{"formula": "AgBiF4", "sg": "#141", "xc": "DFT-HSE06", "theoretical least direct gap [eV]": 4.87}
{"formula": "La2MgVO6", "sg": "P21/c", "xc": "r2SCAN+U", "theoretical least direct gap [eV]": 1.43}
{"formula": "K3Cu3P2", "sg": "#166", "xc": "HSEsol", "theoretical least direct gap [eV]": 2.02, "density [g/cm³]": 3.36, "energy above competing phases [meV/atom]": -55}
{"formula": "BeCm2TiO6", "sg": "#146", "xc": "DFT-HSE06", "theoretical least direct gap [eV]": 5.21}
{"formula": "InGaAl2Sb4", "sg": "I-4", "xc": "DFT-HSE06", "theoretical least direct gap [eV]": 1.27}
{"formula": "NaVWO6", "sg": "#2", "xc": "DFT-HSE06", "theoretical least direct gap [eV]": 4.44}
{"formula": "Au4P2S6", "sg": "#2", "xc": "DFT-PBE", "theoretical least direct gap [eV]": 1.48}
{"formula": "InNbF6", "sg": "R-3", "xc": "DFT-HSE06", "theoretical least direct gap [eV]": 3.89}
{"formula": "CsBiSc2Se6", "sg": "#8", "xc": "HSE06+D3", "theoretical least direct gap [eV]": 2.02, "density [g/cm³]": 5.62, "energy above competing phases [meV/atom]": 63}
{"formula": "CaFe2F6", "sg": "#12", "xc": "r2SCAN+U", "theoretical least direct gap [eV]": 3.06}
{"formula": "Ac2FeCrO6", "sg": "#148", "xc": "r2SCANh", "theoretical least direct gap [eV]": 2.66, "density [g/cm³]": 8.83}
{"formula": "Ca5Y4Te11", "sg": "#166", "xc": "DFT-HSE06", "theoretical least direct gap [eV]": 2.49}
{"formula": "ordered In0.5Al0.5N", "sg": "#122", "xc": "DFT-HSE06", "theoretical least direct gap [eV]": 2.58, "density [g/cm³]": 5.58, "energy above competing phases [meV/atom]": 76, "measured": "In0.5Al0.5N (alloy, wurtzite, P63mc): optical gap = 2.56 eV (film, sputtered on sapphire, degenerate n-type 10^20-10^21 cm-3, Burstein-Moss shifted)"}
{"formula": "Li2CdGeSe4", "sg": "#31", "xc": "DFT-HSE06", "theoretical least direct gap [eV]": 2.48, "measured": "Li2CdGeSe4 (Pna21): band gap = 2.5 eV (powder, diffuse reflectance)"}
{"formula": "CaGeN2", "sg": "#166", "xc": "DFT-PBE", "theoretical least direct gap [eV]": 1.55}
{"formula": "K2NiP2", "sg": "#63", "xc": "DFT-HSE06", "theoretical least direct gap [eV]": 1.88}